crystal  symmetry  expt.  method  heat of formation [eV atom⁻¹]
wurtzite indium arsenide  -  InAs (F-43m): formation enthalpy = -58.6 kJ/mol (298 K)  r2SCANh  -0.4
B2 RuSc  Pm-3m, #221  formation enthalpy = -89 kJ/mol (powder, direct synthesis calorimetry)  GGA-PBEsol  -0.5
triclinic rhenium tetraphosphide  P-1, #2  -  r2SCAN meta-GGA  -0.4
orthorhombic uranium tetraaluminide  Imma, #74  formation enthalpy = -130.5 kJ/mol, or -0.2706 eV/atom (powder, 293 K, acid solution calorimetry)  r2SCAN meta-GGA  -0.2
monoclinic FeMo11Si24  C2, #5  -  r2SCAN meta-GGA  -0.4
TlSe-type thallium indium disulfide  I4/mcm, #140  -  r2SCAN meta-GGA  -0.7
orthorhombic Cr2PdMg28CaO32  Fmm2, #42  -  HSE06 hybrid DFT  -2.6
monoclinic Ga2Fe2Y2C  C2/m, #12  -  GGA-PBEsol  -0.5
monoclinic ThBaTe4  C2/m, #12  -  r2SCAN+rVV10  -1.5
monoclinic TiSmO3Cl  C2/m, #12  -  r2SCAN+rVV10  -3.4
monoclinic WMg31C48  Cm, #8  -  r2SCAN meta-GGA  0.2
monoclinic BiCoO5P  P2_1/c, #14  -  r2SCAN+U  -2.0